{"compound": "MgGeSe₃", "space_group": "R3̄", "method": "DFT-PBEsol", "volume per atom [Å3/atom]": 22.2}
{"compound": "chalcopyrite-type ZnGeP₂", "method": "PET-OMAD-S (machine-learned potential)", "volume per atom [Å3/atom]": 19.7, "measured": "volume = 20.05 Å³/atom (diffraction)"}
{"compound": "zinc-blende GaP", "space_group": "F-43m", "method": "GFN1-xTB (tight binding)", "volume per atom [Å3/atom]": 22.6, "measured": "volume = 20.24 Å³/atom (diffraction)"}
{"compound": "fcc Cu", "system": "biaxially strained by +0.75% in the (001) plane", "method": "MEAM (force field)", "volume per atom [Å3/atom]": 11.8, "measured": "unstrained Cu (Fm-3m): volume = 11.81 Å³/atom (diffraction)"}
{"compound": "rock salt BaSe", "space_group": "Fm3̄m", "method": "DFT-PBEsol", "volume per atom [Å3/atom]": 35.3, "measured": "volume = 35.94 Å³/atom (diffraction)"}
{"compound": "ZrSiC₂", "space_group": "P3m1", "system": "biaxially strained by -1.5% in the (0001) plane", "method": "DFT (r2SCAN)", "volume per atom [Å3/atom]": 13.2}
{"compound": "rock-salt SrTe", "space_group": "Fm-3m", "method": "DFT (LDA)", "volume per atom [Å3/atom]": 34.7}
{"compound": "HfRuPdSi2", "space_group": "I-4m2", "method": "DFT-PBEsol", "volume per atom [Å3/atom]": 15.1}
{"compound": "Li₃Au", "space_group": "Fm3̄m", "method": "DFT (r2SCAN)", "volume per atom [Å3/atom]": 15.3, "measured": "volume = 15.64 Å³/atom (diffraction)"}
{"compound": "InAl₂N₃", "space_group": "I4̄m2", "method": "DFT-PBEsol", "volume per atom [Å3/atom]": 12.0}
{"compound": "rock salt NaF", "space_group": "Fm3̄m", "method": "WC", "volume per atom [Å3/atom]": 12.5, "measured": "volume = 12.44 Å³/atom (303 K, diffraction)"}
{"compound": "rock salt ScP", "method": "DFT-PBE", "volume per atom [Å3/atom]": 18.7, "measured": "volume = 18.74 Å³/atom (diffraction)"}
{"compound": "TaRuCo₂", "space_group": "P4/mmm", "method": "PET-OMAD-S (machine-learned potential)", "volume per atom [Å3/atom]": 12.5}
{"compound": "berndtite (SnS₂)", "space_group": "P3̄m1", "system": "biaxially strained by +1% in the (0001) plane", "method": "PBE+D3", "volume per atom [Å3/atom]": 23.6}
{"compound": "B2 MgAg", "space_group": "Pm3̄m", "system": "biaxially strained by +1.6% in the (110) plane", "method": "DFT-PBEsol", "volume per atom [Å3/atom]": 18.1, "measured": "unstrained MgAg (Pm-3m): volume = 18.16 Å³/atom (diffraction)"}
{"compound": "Sc2AlC2", "space_group": "I4/mmm", "method": "AM05", "volume per atom [Å3/atom]": 13.4}
{"compound": "TiSiC₂", "space_group": "P4̄m2", "method": "DFT-PBEsol", "volume per atom [Å3/atom]": 11.6}
{"compound": "MgGeN2", "space_group": "P3m1", "method": "PET-MAD-S 1.6 (machine-learned potential)", "volume per atom [Å3/atom]": 12.0}
{"compound": "Ni3Si", "space_group": "Pm-3m", "system": "-1.6% uniaxial strain along [111]", "method": "DFT-PBE", "volume per atom [Å3/atom]": 10.7}
{"compound": "ε-Ti2N", "space_group": "P42/mnm", "system": "+1.2% biaxial strain in the (001) plane", "method": "DFT-PBE", "volume per atom [Å3/atom]": 12.7, "measured": "unstrained Ti2N (P42/mnm): volume = 12.37 Å³/atom (diffraction)"}
{"compound": "ordered CdS₀.₅Te₀.₅", "space_group": "P4̄m2", "system": "biaxially strained by -0.75% in the (001) plane", "method": "PET-OMat-S (machine-learned potential)", "volume per atom [Å3/atom]": 30.8}
{"compound": "rock salt PbTe", "space_group": "Fm3̄m", "method": "DFT (LDA)", "volume per atom [Å3/atom]": 32.0, "measured": "volume = 33.73 Å³/atom (diffraction)"}
{"compound": "ZB GaAs", "system": "biaxially strained by +3% in the (001) plane", "method": "DFT-PBEsol", "volume per atom [Å3/atom]": 23.4, "measured": "unstrained GaAs (F-43m): volume = 22.59 Å³/atom (diffraction)"}
{"compound": "ordered Sr₀.₇₅Ca₀.₂₅S", "space_group": "Pm3̄m", "method": "DFT-PBEsol", "volume per atom [Å3/atom]": 25.6}